Within SG4, NiAgCu6 in Pmm2 (-1% biaxial strain in the (010) plane) is found to have a density of states within about 0.2 eV of the Fermi energy of 0.412 states/eV per atom.
WP4 in C2/c was studied in r2SCAN meta-GGA, where its density of states within about 0.2 eV of the Fermi energy equals 0.086 states/eV per atom.
Within r2SCAN meta-GGA, bcc W is found to have a density of states within about 0.2 eV of the Fermi energy of 0.399 states/eV per atom, a Fermi velocity averaged over the Fermi surface of 8.564 10⁵ m/s and a relative energy vs. the Pm-3n polymorph of -112.0 meV atom⁻¹.
Measurements on Ge1 Mn1 (P213) find an ordered moment of 1.81 μB (for Mn, in a model of a helix of constant moment, at 1.8 K, by neutron diffraction, on a powder). Within HSE06 hybrid DFT, Ge1 Mn1 in P213, no. 198 (+2% (111) biaxial strain) is found to have a density of states within about 0.2 eV of the Fermi energy of 0.441 states/eV per atom, a degree of spin polarisation around E_F of -19.22 % and a largest single-site spin moment (m_max) of 3.281 μB.
Within AM05, Cu2 Ru1 in Cmcm, no. 63 is found to have a density of states within about 0.2 eV of the Fermi energy of 0.991 states/eV per atom.
Within SG4, Ag2 Al1 Cu2 in Imm2, no. 44 is found to have a density of states within about 0.2 eV of the Fermi energy of 0.272 states/eV per atom.
Ti3Ru in Immm was studied in TPSS, where its density of states within about 0.2 eV of the Fermi energy equals 1.087 states/eV per atom and its Fermi velocity averaged over the Fermi surface equals 2.604 10⁵ m/s.
Within HSE06 hybrid DFT, Co1 Ir1 La1 Si2 in I-4m2, no. 119 is found to have a density of states within about 0.2 eV of the Fermi energy of 0.245 states/eV per atom.
Within MVS, Al1 C2 Ta5 in P-6m2, no. 187 (in the unit cell of Hf5AlC2) is found to have a density of states within about 0.2 eV of the Fermi energy of 0.455 states/eV per atom.
Ag1 Pt6 Sc1 in P4/mmm, no. 123 (+0.8% (001) biaxial strain) was studied in DFT (PBEsol), where its density of states within about 0.2 eV of the Fermi energy equals 0.945 states/eV per atom, its elastic strain energy equals 1.752 meV atom⁻¹ and its avg. in-plane stress (+ = tension) equals 2.214 GPa.
Ge2 Mn1 Nd2 Re1 in P-4m2, no. 115 was studied in DFT (PBEsol), where its density of states within about 0.2 eV of the Fermi energy equals 2.458 states/eV per atom, its degree of spin polarisation around E_F equals 65.90 % and its largest single-site spin moment (m_max) equals 3.136 μB.
Ag1 Pt1 in R-3m, no. 166 (+0.5% (0001) biaxial strain) was studied in DFT-LDA, where its density of states within about 0.2 eV of the Fermi energy equals 0.750 states/eV per atom and its Fermi velocity averaged over the Fermi surface equals 4.874 10⁵ m/s.
Co3 Pt2 Rh3 in Pmm2, no. 25 was studied in WC, where its density of states within about 0.2 eV of the Fermi energy equals 1.178 states/eV per atom, its degree of spin polarisation around E_F equals -17.42 % and its largest single-site spin moment (m_max) equals 1.926 μB.
Within DFT (PBEsol), Pt3 Te2 in R32, no. 155 (-0.75% (11-20) biaxial strain) is found to have a density of states within about 0.2 eV of the Fermi energy of 0.309 states/eV per atom, an elastic strain energy of 1.210 meV atom⁻¹ and an avg. in-plane stress (+ = tension) of -1.275 GPa.
As1 Au1 C2 Ti4 in P-6m2, no. 187 (uniaxial ε_[11-20] = +4.5%, ε_⊥ = 0) was studied in DFT (PBEsol), where its density of states within about 0.2 eV of the Fermi energy equals 0.694 states/eV per atom, its elastic strain energy equals 17.81 meV atom⁻¹ and its uniaxial tensile stress (negative in compression) equals 9.946 GPa.
Mo1 Si2 Ta2 in P4/mbm, no. 127 was studied in DFT-LDA, where its density of states within about 0.2 eV of the Fermi energy equals 0.579 states/eV per atom.
Within WC, ordered LaNiSn0.5Si0.5C in P4mm, no. 99 is found to have a density of states within about 0.2 eV of the Fermi energy of 0.488 states/eV per atom.
Cu2 Se6 Te1 in P-31m, no. 162 was studied in AM05 (remark: doubtful), where its density of states within about 0.2 eV of the Fermi energy equals 0.583 states/eV per atom.
Ge1 Pt2 in P63/mmc, no. 194 was studied in SCAN, where its density of states within about 0.2 eV of the Fermi energy equals 0.440 states/eV per atom.
Within r2SCAN meta-GGA, Hf5Os4Co in P4/mmm is found to have a density of states within about 0.2 eV of the Fermi energy of 0.315 states/eV per atom.
Within SCAN, Ge1 Pd3 Si1 Ti1 in P-6m2, no. 187 is found to have a density of states within about 0.2 eV of the Fermi energy of 0.581 states/eV per atom.
C3 Ti2 V2 in R3m, no. 160 (under 12 GPa pressure) was studied in r2SCAN meta-GGA (remark: doubtful: the average over energy may be far from the value at the Fermi level itself, and can even change the other way), where its density of states within about 0.2 eV of the Fermi energy equals 0.400 states/eV per atom.
Bi1 Cu3 Se4 in C2/m, no. 12 was studied in DFT-LDA, where its density of states within about 0.2 eV of the Fermi energy equals 0.404 states/eV per atom.
Within HSE06 hybrid DFT, Ti8 W1 in I4/mmm, no. 139 (in the unit cell of V8W) is found to have a density of states within about 0.2 eV of the Fermi energy of 1.115 states/eV per atom.